As replacing Cu in stannite Cu2ZnSnSe4 (1 out of 10) was studied in HSE06 hybrid DFT, where its theoretical largest Eg near the Fermi energy equals 0.682 eV and its theoretical E_LUMO − E_HOMO equals 0.000 eV. Experimentally, undoped Cu2ZnSnSe4 (tetragonal, I-4) has a band gap of 1.0 eV. Within HSE06 hybrid DFT, Hf replacing Ti (site 2 of 2) in Th2S3-type Ti2O3 (Pnma, #62) (12.5% Hf doping) is found to have a theoretical largest Eg near the Fermi energy of 1.949 eV. Experiment gives undoped Ti2O3 (corundum, R-3c) a band gap of 0.1 eV (earlier experiment). Within DFT (PBEsol), C replacing N (site 1 of 4) in Al1 N2 Sc1 (C2/m, #12) (1 out of 16) is found to have a theoretical largest Eg near the Fermi energy of 0.547 eV and a theoretical E_LUMO − E_HOMO of 0.000 eV. Within HSE06 hybrid DFT, Cd3Se2Te (I-4m2) is found to have a theoretical largest Eg near the Fermi energy of 1.312 eV and a theoretical E_LUMO − E_HOMO of 1.312 eV.